vdW-DF-cx predicts that CdPb3S2Se2 (R3m, No. 160) ((11-20) plane strained biaxially by -2.25%, remaining dimensions unchanged) (remark: doubtful) has a me* of 0.15 m_0. In experiments on Tl2Te (C2/c), the volume is 32.68 Å³/atom (293 K, diffraction). DFT-PBEsol gives Tl2Te (P-3m1) (remark: doubtful: it relaxed to a cell whose proportions differ from the given one's by over 8%) a cell volume per atom of 33.7 Å^3/atom. DFT-r2SCAN gives AlInPAs (P3m1, No. 156) (ε_[1-100] = +1.5%, uniaxial) a me* of 0.13 m_0. GW (G0W0@LDA) predicts that PbSrTeO6 (P312, No. 149) has a calculated band gap of 3.57 eV. DFT-HSE06 gives SnAlRu3Y (P63/mmc, No. 194) an electronic density of states near the Fermi level (within about 0.4 eV) of 0.638 states/eV per atom. DFT-PBEsol predicts that MnMoAs (P4/nmm, No. 129) ([100] axis strained by +3%, remaining dimensions unchanged) has an electronic density of states near the Fermi level (within about 0.4 eV) of 0.724 states/eV per atom, a largest atomic spin magnetic moment of 2.988 μ_B, an energy relative to the unstrained structure of 6.246 meV/atom and an applied uniaxial stress (σ > 0 for tension) of 4.519 GPa. MS-B86bl gives Ni2ZrSb (P63/mmc, No. 194) a formation enthalpy of -0.64 eV atom⁻¹. DFT-r2SCAN gives NbPd4Au3 (I4/mmm) (remark: doubtful) an electronic density of states near the Fermi level (within about 0.4 eV) of 0.515 states/eV per atom. r2SCAN+D3(BJ) predicts that α-O (C2/m) (+2% uniaxial strain along [010]) (remark: doubtful: a reported test of magnetic order or of stability may not show what is said of it) has a net spin moment of 1.00 Bohr magnetons per atom. DFT-PBEsol predicts that MnPdNi6 (P-6m2) has a cell volume per atom of 11.2 Å^3/atom. MS0 predicts that Cd2PbS3 (P3m1, No. 156) has a formation enthalpy of -0.52 eV atom⁻¹. DFT-HSE06 predicts that WTeO6 (R-3, No. 148) has a calculated band gap of 3.36 eV. DFT-PBEsol predicts that hexagonal Al4SiC4 ([0001] axis strained by +2%, remaining dimensions unchanged) has an energy relative to the unstrained structure of 5.129 meV/atom and an applied uniaxial stress (σ > 0 for tension) of 7.192 GPa. Experimentally, WSe2 (2H, P63/mmc) has a smallest direct gap of 1.73 eV. GFN1-xTB (tight binding) predicts that WSe2 (P-6m2, No. 187) (remark: doubtful: it relaxed to a cell whose proportions differ from the given one's by over 8%) has a calculated direct gap Eg,dir of 2.057 eV. HISS gives MnNiZn2 (I4/mmm) (at 3 GPa) (remark: doubtful: it relaxed to a cell whose proportions differ from the given one's by over 8%) a cell volume per atom of 13.2 Å^3/atom. r2SCAN+D3(BJ) predicts that V2O5 (P-1) has a harmonic average of the effective mass of holes over crystal directions of 2.388 m_0. DFT-r2SCAN gives PtCoLa2C (P4/mmm, No. 123) a calculated band gap of 0.00 eV. DFT-HSE06 predicts that Ni2IrW (I4/mmm, No. 139) (remark: doubtful: the average over energy may be far from the value at the Fermi level itself, and can even change the other way) has an electronic density of states near the Fermi level (within about 0.2 eV) of 0.556 states/eV per atom. r2SCAN+D3(BJ) predicts that C3H9ClPb (P21/m, No. 11) (under 4 GPa pressure) has a cell volume per atom of 9.1 Å^3/atom. PET-MAD-S 1.6 (machine-learned potential) predicts that Ta3ZrC2 (C2/m, No. 12) (remark: without LO-TO splitting) has a maximum zone-center phonon frequency (no LO-TO splitting) of 656 cm^-1. DFT-PBEsol predicts that MoZnF6 (R-3, No. 148) has a largest atomic spin magnetic moment of 1.685 μ_B. PET-OMat-S (machine-learned potential) predicts that SnGeSi7C3 (Cm) (-4.5% biaxial strain in the (001) plane) has a cell volume per atom of 15.1 Å^3/atom. AM05 gives InCs2Sb (P21/m, No. 11) ([010] axis strained by +1%, remaining dimensions unchanged) a harmonic average of the effective mass of holes over crystal directions of 1.010 m_0, an energy relative to the unstrained structure of 0.439 meV/atom and an applied uniaxial stress (σ > 0 for tension) of 0.286 GPa. DFT-HSE06 gives GaW2C (R3m, No. 160) a compression modulus of 230 GPa. DFT-PBEsol gives Co2AuCu2In (P3m1) (at 16 GPa) a cell parameter a of 4.097 Å, a c lattice constant of 5.087 Å, a mass per unit volume of 12.50 g/cc, a mean nearest-neighbor separation of 2.477 Å, a shortest Co nearest-neighbour distance of 2.474 Å and a largest Co–ligand distance in the first coordination shell of 2.883 Å. DD-PBE0 predicts that C2H4O2SSe (Pc, No. 7) (ε_[010] = -2%, uniaxial) has a calculated direct gap Eg,dir of 6.263 eV. rVV10 predicts that Rn (Fm-3m) has a calculated direct gap Eg,dir of 4.312 eV. DFT-r2SCAN gives δ-TiH2 (Fm-3m) (+2% uniaxial strain along [110]) an electronic density of states near the Fermi level (within about 0.2 eV) of 0.352 states/eV per atom, an energy relative to the unstrained structure of -3.865 meV/atom and an applied uniaxial stress (σ > 0 for tension) of -0.955 GPa. DFT-HSE06 gives AlCdF5 (Immm, No. 71) a formation enthalpy of -3.13 eV atom⁻¹. DFT-HSE06 predicts that Os4O5 (Cmcm, No. 63) has a calculated band gap of 0.00 eV. HSEsol gives NiAs-type IrSn (P63/mmc) an electronic density of states near the Fermi level (within about 0.4 eV) of 0.306 states/eV per atom. In experiments on BiMnO3 (monoclinic perovskite, C2), the ordered moment is 3.2 μB (for Mn, 20 K, neutron powder diffraction). DFT-PBEsol predicts that BiMnO3 (Pm-3m, No. 221) has an electronic density of states near the Fermi level (within about 0.2 eV) of 0.306 states/eV per atom, a spin polarisation of the electronic states near the Fermi level of -30.25 % and a largest atomic spin magnetic moment of 3.131 μ_B.